DFT results

## Al₂GaInO₆ [Cm], (010) biaxial strain, ε = +1.5%
DFT (PBEsol) results
unit-cell parameter a: 12.51 angstrom
b-axis lattice constant: 3.043 angstrom
lattice parameter c: 5.982 angstrom
mass density: 5.015 g/cm³
avg. NN distance r_NN: 1.861 angstrom
minimum first-shell distance around Al: 1.776 angstrom

## BaHf₂O₆Sr [P4/mmm], under biaxial strain of +3% in the (001) plane, other dimensions fixed
DFT (PBEsol) results
E(ε) − E(0): 30.59 meV/atom
average in-plane stress (tensile positive): 11.10 GPa

## In2Al2As2SbP [Pm], -1% biaxial strain in the (100) plane
HSE06 hybrid DFT results
calculated minimum direct energy gap: 1.048 eV

## Gd₂O₃ [P-4m2]
LDA+U results
magnetic moment: 2.8 Bohr magnetons per atom

## CdSeTeZn [Pm], under biaxial strain of +2% in the (001) plane, other dimensions fixed
PBEsol+D3 results
calculated bandgap: 0.5 eV

## Hf2ZrSiO8 [I-4m2], -0.75% biaxial strain in the (001) plane
vdW-DF-cx results
effective mass of electrons: 0.57 m0

## CrP₄W [Cm], constrained to the WReP₄ lattice
DFT (PBE) results
D(E) averaged from about 0.2 eV below to about 0.2 eV above E_F: 0.227 states/eV per atom

## Ag₅BrCl₄ [C2/m]
DFT (PBEsol) results
remark: doubtful
directional harmonic mean hole mass ⟨1/m_h*⟩⁻¹: 0.609 m0

## ZrSiGe2 [Amm2]
DFT-LDA results
D(E) averaged from about 0.2 eV below to about 0.2 eV above E_F: 0.438 states/eV per atom
average Fermi velocity: 4.533 10⁵ m/s

## Pt₃S₂Se₆Sn, two-dimensional (2D) nanosheet
DFT (PBEsol) results
electron affinity (EA): 4.6 eV

## HfO₈Si₃ [R3m]
HSE06@PBE results
calculated minimum direct energy gap: 6.172 eV

## Ge₂O₅ZnZr [P3m1]
rev-vdW-DF2 results
formation energy: -1.9 eV atom⁻¹

## AlInSb₂ [Cm], +2% strain along the [001] axis, no transverse cell relaxation
DFT (PBEsol) results
directional harmonic mean hole mass ⟨1/m_h*⟩⁻¹: 0.070 m0
E(ε) − E(0): 2.971 meV/atom
uniaxial normal stress (compression negative): 1.489 GPa

## HfI₈Zr [P2]
PBE+D3(BJ) results
mass density: 5.360 g/cm³
avg. NN distance r_NN: 2.774 angstrom
unit-cell parameter a: 7.009 angstrom
b-axis lattice constant: 8.352 angstrom
lattice parameter c: 7.166 angstrom
interaxial angle β in the conventional cell: 108.4 °

## MoS₄W [P-6m2], P = 0.5 GPa
DFT (PBEsol) results
calculated bandgap: 0.7 eV
experiment: MoS4W (alloy, P63/mmc) at ambient pressure: band gap 1.4 eV (photoluminescence at ambient conditions)

## HfO₈TiW₂ [Pm], -2% strain applied along the [010] axis
DFT (PBEsol) results
V/N: 11 Å³/atom

## S₅SeSn₃ [P3m1], under biaxial strain of -2.25% in the (0001) plane, other dimensions fixed
DFT-LDA results
E(ε) − E(0): 12.66 meV/atom
average in-plane stress (tensile positive): -4.330 GPa

## GeSi5C5Sn [Cm]
DFT (PBEsol) results
D(E) averaged from about 0.4 eV below to about 0.4 eV above E_F: 0.095 states/eV per atom

## Mo₂NbSe₈W [Pmm2], (010) biaxial strain, ε = +1.5%
PBE+D3(BJ) results
longest W bond length in the first coordination shell: 2.548 angstrom
strain along the (010) plane normal: -0.607 %

## AlIn₅P₆ [P3m1]
SCAN results
remark: doubtful: it includes the strain energy of another functional's geometry
formation energy: -0.4 eV atom⁻¹

## Mo₅W [P2/m], -0.5% strain applied along the [100] axis
DFT (PBEsol) results
D(E) averaged from about 0.2 eV below to about 0.2 eV above E_F: 0.589 states/eV per atom
uniaxial normal stress (compression negative): -1.466 GPa

## B₆Fe₃MnNi₂ [Amm2]
DFT (PBE) results
mass density: 6.904 g/cm³
avg. NN distance r_NN: 1.969 angstrom
unit-cell parameter a: 8.883 angstrom
b-axis lattice constant: 2.938 angstrom
lattice parameter c: 7.460 angstrom
mean Mn-site bond distance (CN = 7): 2.157 angstrom

## PtSn₂Y [P4/mmm]
MACE-MPA-0 (machine-learned potential) results
Hill-averaged shear modulus G_H: 29.04 GPa
Young's modulus (Voigt–Reuss–Hill average): 78.37 GPa
elastic stiffness coefficient c11: 111.3 GPa
elastic stiffness coefficient c12: 81.67 GPa
elastic stiffness coefficient c13: 70.74 GPa
elastic stiffness coefficient c33: 113.1 GPa

## Hg₂S₂SeZn [I-4m2]
DFT-LDA results
V/N: 23 Å³/atom

## alpha-Ga2O3 [R-3c]
DFT-LDA results
effective mass of electrons: 0.23 m0
experiment: Ga2O3 (alpha (corundum, rhombohedral), R-3c): electron mass 0.316 m_e (film, along c, infrared ellipsometry)

## cubic BH₄K [F-43m]
DFT (PBE) results
ε(0): 5

## Mn6AuGaC2 [P4/mmm], +0.5% biaxial strain in the (100) plane
PW91 results
remark: doubtful: it includes the strain energy of another functional's geometry
E(ε) − E(0): 0.039 meV/atom

## Mo₂S₃Te [P3m1], (0001) biaxial strain, ε = -1.5%
r2SCAN+D3(BJ) results
directional harmonic mean hole mass ⟨1/m_h*⟩⁻¹: 1.151 m0
E(ε) − E(0): 7.199 meV/atom
average in-plane stress (tensile positive): -3.935 GPa

## TiHfSiN [R3m]
LAK results
D(E) averaged from about 0.2 eV below to about 0.2 eV above E_F: 0.532 states/eV per atom
average Fermi velocity: 4.852 10⁵ m/s

## cubic perovskite AlLaO₃
GW (G₀W₀@PBE) results
calculated bandgap: 4.7 eV
experiment: AlLaO3 (R-3c): band gap 5.6 eV (single crystal, optical measurement)

## AlGa₆InN₈ [Cm], -3% strain applied along the [100] axis
HSE06@PBE results
calculated bandgap: 2.9 eV

## MgO₂Zn [Ima2]
mBJ results
effective mass of electrons: 0.40 m0